rVV10 run on VMoO5 (P4/n, #85) finished: electronic density of states near the Fermi level (within about 0.4 eV) = 0.123 states/eV per atom, spin polarization around the Fermi energy = 44.79 %, max. atomic spin moment ms = 0.643 Bohr magnetons; vs measured: ordered moment 0.41 μB (for V, 2 K, neutron powder diffraction)
r2SCAN run on CsK2CdF5 (Immm, #71) finished: formation enthalpy = -2.8 eV/atom
PET-OMat-S (machine-learned potential) run on Ba2MnO4 (I4/mmm, #139), (100) facet, 9.8 Å thin film (remark: not the ground state) finished: surface formation energy = 0.8 J m-2
PBEsol run on TiNb2Mo3 (Amm2, #38), (010) facet, 6.8 Å thin film finished: work function Φ = 4.7 eV
AM05 run on Ta2W5 (C2/m) finished: electronic density of states near the Fermi level (within about 0.4 eV) = 0.432 states/eV per atom
HSE06 run on La3CSb (Pm-3m, #221), point defect Sr_La, on 1 of 24 sublattice sites finished: electronic density of states near the Fermi level (within about 0.4 eV) = 0.560 states/eV per atom
r2SCAN+SOC run on Sr3Pt8Zn (Cm, #8) finished: electronic density of states near the Fermi level (within about 0.4 eV) = 0.476 states/eV per atom
HSEsol run on ordered Hf0.5Zr0.5V2 (F-43m, #216) finished: electronic density of states near the Fermi level (within about 0.4 eV) = 1.622 states/eV per atom
LDA run on Ti3Ni (Cmcm, #63), (001) facet, 6.1 Å thin film finished: electronic density of states near the Fermi level (within about 0.2 eV) = 1.730 states/eV per atom
PBEsol run on NbPd12Sn3 (P4/mmm), As substituting for Sn (site 2 of 2), 1 in 6 finished: electronic density of states near the Fermi level (within about 0.4 eV) = 0.418 states/eV per atom
HSE06 run on CuAlSSe (Cc, #9), (010) facet, 15.3 Å thin film finished: calculated direct band gap = 2.868 eV
r2SCAN run on Hf2Nb2VC5 (R3m, #160), point defect Ti_V, on 1 of 4 sublattice sites finished: electronic density of states near the Fermi level (within about 0.4 eV) = 0.317 states/eV per atom